DFT results

r²SCAN gives NbIr2 [Cmcm] a density of electronic states g(E) within roughly 0.2 eV on either side of the Fermi level of 0.818 states/eV per atom.
GGA-PBEsol gives URh2Si2 [No. 129] a density of electronic states g(E) within roughly 0.2 eV on either side of the Fermi level of 1.702 states/eV per atom, a spin polarization P close to the Fermi level of 67.42 %, a max. atomic spin moment ms of 1.228 μ_B, a Voigt–Reuss–Hill shear modulus of 61.56 GPa, a modulus of elasticity (Hill average) of 166.8 GPa and a C11 of 262.5 GPa. Experimentally, URh2Si2 (I4/mmm) has an ordered moment of 1.96 μB (powder, for U, 4.2 K, neutron diffraction).
mTASK gives YSc2Pd3 [No. 123] (P = 5 GPa) a density of electronic states g(E) within roughly 0.2 eV on either side of the Fermi level of 0.524 states/eV per atom.
GGA-PBEsol gives Zr2SnC [P63/mmc] (on the lattice of Zr2GeC) (remark: doubtful) a density of electronic states g(E) within roughly 0.2 eV on either side of the Fermi level of 0.324 states/eV per atom, a Voigt–Reuss–Hill shear modulus of 111.5 GPa, a Poisson's ratio from the Hill-averaged bulk and shear moduli of 0.273, a speed of sound (longitudinal, polycrystalline) of 6.656 km/s, a S-wave velocity of the polycrystalline material of 3.719 km/s and a Debye temperature derived from elastic moduli of 487.8 K.
MS-PBEl gives CaIr2Pb7 [I4/mmm] a density of electronic states g(E) within roughly 0.2 eV on either side of the Fermi level of 0.524 states/eV per atom.
HSE gives BiP [No. 11] (P = 0.5 GPa) a density of electronic states g(E) within roughly 0.2 eV on either side of the Fermi level of 0.306 states/eV per atom and an average Fermi velocity of 10.25 10⁵ m/s.
rMS-RPBEl predicts that Au2CuSbS4 [No. 121] (in the Ag2CuSbS4 lattice) has a density of electronic states g(E) within roughly 0.2 eV on either side of the Fermi level of 0.273 states/eV per atom.
LDA predicts that Y2Fe2CGe2 [No. 12] has a density of electronic states g(E) within roughly 0.2 eV on either side of the Fermi level of 0.531 states/eV per atom.
BEEF-vdW predicts that Ge3Sn4C3 [No. 160] (P = 10 GPa) has a density of electronic states g(E) within roughly 0.2 eV on either side of the Fermi level of 0.267 states/eV per atom.
r²SCAN predicts that Ta3Co5 [No. 65] (P = 16 GPa) has a density of electronic states g(E) within roughly 0.2 eV on either side of the Fermi level of 0.796 states/eV per atom.
LDA gives MnSn2 [No. 123] (remark: not the ground state) a density of electronic states g(E) within roughly 0.2 eV on either side of the Fermi level of 0.815 states/eV per atom, an average Fermi velocity of 4.478 10⁵ m/s, a spin polarization P close to the Fermi level of -6.04 % and a max. atomic spin moment ms of 2.687 μ_B. When MnSn2 (tetragonal, I4/mcm) is measured, the ordered moment is 2.33 μB (for Mn, 4.2 K).
HISS+SOC predicts that TaS2 [No. 136] has a density of electronic states g(E) within roughly 0.2 eV on either side of the Fermi level of 0.406 states/eV per atom.
r2SCAN+rVV10 predicts that Y2TaMoCSi2 [No. 8] has a density of electronic states g(E) within roughly 0.2 eV on either side of the Fermi level of 0.353 states/eV per atom.
HSE predicts that ordered Sb2S0.5Se2.5 [No. 12] ((001)-plane biaxial strain: -1.2%) has a density of electronic states g(E) within roughly 0.2 eV on either side of the Fermi level of 0.058 states/eV per atom.
EV93 gives Ru2Co7Ni [No. 156] (P = 20 GPa) a density of electronic states g(E) within roughly 0.2 eV on either side of the Fermi level of 0.913 states/eV per atom, a spin polarization P close to the Fermi level of -31.48 % and a max. atomic spin moment ms of 1.669 μ_B.
r2SCAN-L predicts that D019 Ti3In (under uniaxial strain of +0.5% in the [1-100] direction) has a density of electronic states g(E) within roughly 0.2 eV on either side of the Fermi level of 0.942 states/eV per atom.
MS-PBEl predicts that InAlTe3 [No. 221] (remark: doubtful) has a density of electronic states g(E) within roughly 0.2 eV on either side of the Fermi level of 0.540 states/eV per atom.
r2SCAN+rVV10 gives Sn3S3Se2Te [No. 156] a density of electronic states g(E) within roughly 0.2 eV on either side of the Fermi level of 0.136 states/eV per atom.
TM gives CoGaAl [No. 131] (uniaxial [001] strain of +3%, laterally clamped) a density of electronic states g(E) within roughly 0.2 eV on either side of the Fermi level of 0.529 states/eV per atom, a strain energy Es of 13.38 meV/atom and a uniaxial normal stress (compression negative) of 9.020 GPa.
LDA gives Zr2Ti2Zn [No. 65] (in the Zr2Ti2Ag lattice) a density of electronic states g(E) within roughly 0.2 eV on either side of the Fermi level of 1.319 states/eV per atom.
MS-PBEl gives ordered Nb0.75Ta0.25Ru [No. 123] a density of electronic states g(E) within roughly 0.2 eV on either side of the Fermi level of 0.854 states/eV per atom.
HSE predicts that TaRu4Al3 [No. 123] has a density of electronic states g(E) within roughly 0.2 eV on either side of the Fermi level of 0.306 states/eV per atom, a Voigt–Reuss–Hill shear modulus of 133.7 GPa, a modulus of elasticity (Hill average) of 339.5 GPa, a C11 of 437.3 GPa, a C12 of 152.8 GPa and a C13 of 142.6 GPa.
GW (G0W0 from PBE) predicts that TiC [P-6m2] (on the lattice of WC) has a density of electronic states g(E) within roughly 0.2 eV on either side of the Fermi level of 0.194 states/eV per atom and an average Fermi velocity of 3.436 10⁵ m/s.
GGA-PBEsol predicts that FeAs [No. 194] (remark: not the ground state) has a density of electronic states g(E) within roughly 0.2 eV on either side of the Fermi level of 0.892 states/eV per atom, an average Fermi velocity of 3.329 10⁵ m/s, a spin polarization P close to the Fermi level of -33.34 % and a max. atomic spin moment ms of 0.892 μ_B. In experiments on FeAs (MnP type), the ordered moment is 0.5 μB (for Fe, helical magnetic structure).
r²SCAN gives Mg4Pt2GaSn [No. 187] a density of electronic states g(E) within roughly 0.2 eV on either side of the Fermi level of 0.164 states/eV per atom.
WC predicts that Ca2HfBiO6 [No. 146] has a density of electronic states g(E) within roughly 0.2 eV on either side of the Fermi level of 0.370 states/eV per atom.
rSCAN predicts that Au3TaTe4 [No. 111] has a density of electronic states g(E) within roughly 0.2 eV on either side of the Fermi level of 0.079 states/eV per atom.
mBEEF predicts that ordered Sb0.5P0.5As2Al2 [No. 44] (P = 2 GPa) has a density of electronic states g(E) within roughly 0.2 eV on either side of the Fermi level of 0.213 states/eV per atom.
GGA-PBEsol predicts that NiGe3S4 [No. 47] has a density of electronic states g(E) within roughly 0.2 eV on either side of the Fermi level of 0.489 states/eV per atom, a spin polarization P close to the Fermi level of -1.19 % and a max. atomic spin moment ms of 0.079 μ_B.
revTPSS gives Nb3MoRu2 [P4/mmm] (-0.75% uniaxial strain along [001]) (remark: doubtful: the k-mesh, or the interpolation on it, may be too coarse) a density of electronic states g(E) within roughly 0.2 eV on either side of the Fermi level of 0.755 states/eV per atom.
r2SCAN+SOC predicts that PdAgGa2 [No. 123] (in the PdCuGa2 lattice) has a density of electronic states g(E) within roughly 0.2 eV on either side of the Fermi level of 0.239 states/eV per atom and an average Fermi velocity of 10.33 10⁵ m/s.
HSE gives SbAl2NAs2 [No. 44] a density of electronic states g(E) within roughly 0.2 eV on either side of the Fermi level of 0.220 states/eV per atom.